Computed values

GaP / DD-RSH-CAM with spin-orbit coupling / calculated band gap 2.3 eV [measured: band gap 2.25 eV (zincblende, 300 K)]
Mn3Ir5Al4 in P4mm / r2SCAN / calculated band gap 0.0 eV
rock-salt LaP / r²SCAN+rVV10 / calculated band gap 0.0 eV
trigonal ZrCuLaN$_2$ in No. 156 / r2SCAN / calculated band gap 0.8 eV
monoclinic Ti$_2$Sc$_2$O$_7$ in No. 12 / HSE06 / calculated band gap 5.5 eV
2H-TaSe$_2$ in No. 194, nonmagnetic calculation / r²SCAN+rVV10 / calculated band gap 0.0 eV [measured: TaSe2 (P63/mmc): band gap 0 eV (a metal, no gap)]
hexagonal MoTl$_2$Se$_4$ in No. 189 / r2SCAN / calculated band gap 0.0 eV
orthorhombic Os$_2$MgO$_6$ in No. 60 / HSE06 / calculated band gap 1.8 eV
trigonal Rb$_3$Sb$_2$I$_6$Br$_3$ in No. 164 / HSE06 / calculated band gap 1.9 eV
monoclinic Gd$_2$KCl$_4$ in No. 12 / HSE06 / calculated band gap 1.2 eV
AcInSe2 in I41/amd / optB86b-vdW / calculated band gap 0.4 eV
monoclinic Ti$_3$AlDyCa$_3$O$_{12}$ in No. 7 / B3LYP (remark: 4f levels left out) / calculated band gap 4.5 eV
rhombohedral Ge$_3$Ir$_2$Te$_3$ in No. 148 / G0W0 with spin-orbit coupling / calculated band gap 1.3 eV
orthorhombic Fe$_2$SiO$_4$ in No. 70 / r2SCAN / calculated band gap 0.1 eV
neodymium titanium vanadium oxide Nd2TiVO6 in #13 / HSE06 (remark: 4f levels left out) / calculated band gap 1.6 eV
orthorhombic ThTe$_2$ in No. 71 / HSE06 with spin-orbit coupling / calculated band gap 0.0 eV
CoIn2GaO6 in Amm2 / HSE06 / calculated band gap 2.6 eV
orthorhombic AuTlSe in No. 51 / HSE06 with spin-orbit coupling / calculated band gap 0.4 eV
K3Tl2Sn4 in Immm / HSE06 / calculated band gap 0.7 eV
triclinic WCu$_3$Se$_5$ in No. 2 / r²SCAN+rVV10 / calculated band gap 0.0 eV
ilmenite-type MgSnO3 in R-3 / HSE06 / calculated band gap 4.6 eV [measured: MgSnO3 (phase not stated): optical gap 3.38 eV (film, direct allowed, spray-deposited from 1:1 Mg:Sn solution, annealed at 500 C, Tauc plot)]
Ca3Fe2B4C4P2 in Ccce / r2SCAN / calculated band gap 0.0 eV
AuSbO in Pcca / r²SCAN+rVV10 / calculated band gap 0.0 eV
orthorhombic LiK$_2$Sb$_3$O$_9$ in No. 34 / HSE06 / calculated band gap 4.1 eV
rhombohedral Hg$_3$AgSi$_2$OF$_{13}$ in No. 160 / HSE06 / calculated band gap 1.9 eV
tetragonal Li$_4$O in No. 129 / r2SCAN / calculated band gap 0.0 eV
triclinic VAg$_2$Cs$_4$PS$_8$ in No. 1 / HSEsol / calculated band gap 2.3 eV
cubic ordered InAs$_{0.875}$P$_{0.125}$ in No. 216 / DD-r²SCANH with spin-orbit coupling / calculated band gap 0.5 eV
ScIr5SnB3 in Pmc21 / HSE06 / calculated band gap 0.0 eV
monoclinic Au$_3$YP$_2$ in No. 11 / r²SCAN+rVV10 / calculated band gap 0.0 eV
cubic BeF$_2$ in No. 230 / r²SCAN0 / calculated band gap 11.4 eV
orthorhombic ScTmS$_3$ in No. 62 / r2SCAN (remark: 4f levels left out) / calculated band gap 2.1 eV